lanthanum sesquicarbide (#12) by r2SCAN+rVV10 -> volume 19.1 Å^3/atom [measured: La2C3 (I-43d): volume = 17.14 Å³/atom (diffraction)]
Al2CTe (#122) by HSE -> volume 18.5 Å^3/atom